Computed values

| Compound | Symmetry | Theory | Average volume per atom [Å3/atom] | measured |
|---|---|---|---|---|
| Y2FeIn3 | P63/mmc | DFT (r2SCAN) | 23.0 | - |
| Cs3Sr2PaO6 | C2/m | DFT (r2SCAN) | 20.5 | - |
| monoclinic CrMn2Ru5 | Cm, no. 8 | DFT (r2SCAN) | 13.4 | - |
| cubic ThB12 | Fm-3m, no. 225 | DFT (r2SCAN) | 8.4 | - |
| monoclinic Li2CuBr4 | C2/m, no. 12 | DFT (r2SCAN) | 23.1 | - |
| LuNi4Au | F-43m | DFT (r2SCAN) | 13.4 | - |
| monoclinic MgV3O(PO4)3 | P2_1/m, no. 11 | r2SCAN+U | 11.7 | - |
| cubic In3S4 | P-43m, no. 215 | r2SCAN+rVV10 | 27.1 | In3S4 (Fd-3m): volume 22.02 Å³/atom (diffraction) |
| monoclinic Na3Cr3VO8 | C2, no. 5 | r2SCAN+U | 10.8 | - |
| trigonal Fe12N5 | P-31m, no. 162 | DFT (r2SCAN) | 10.2 | volume 9.40 Å³/atom (diffraction) |
| monoclinic VRh4Pt2 | C2/m, no. 12 | DFT (r2SCAN) | 14.0 | - |
| tetragonal TaNb2Au | P4mm, no. 99 | DFT (r2SCAN) | 17.8 | - |